DFT-PBEsol run on Mg3O12Si4Zn (#5) finished: atomic volume = 11 Å3/atom
SevenNet-l3i5 (machine-learned potential) run on GeNa4OS5Si (#8) finished: atomic volume = 23 Å3/atom
MACE-MPA-0 (machine-learned potential) run on lithium cobalt arsenide (LiCoAs) (#129) finished: atomic volume = 15 Å3/atom
DFT (LDA) run on Cd2SiO4 (Pbam) finished: atomic volume = 10 Å3/atom
DFT-PBEsol run on zirconium tungsten telluride (ZrWTe8) (#89) finished: atomic volume = 29 Å3/atom
MACE-MPA-0 (machine-learned potential) run on Li2InGaO4 (P-3m1) finished: atomic volume = 13 Å3/atom
PET-MAD-S 1.6 (machine-learned potential) run on CaPdAuSi2 (F222) finished: atomic volume = 18 Å3/atom
DFT-PBEsol run on intermetallic AlCu (#187) finished: atomic volume = 13 Å3/atom [observed: AlCu (C2/m): volume 14.03 Å³/atom (diffraction)]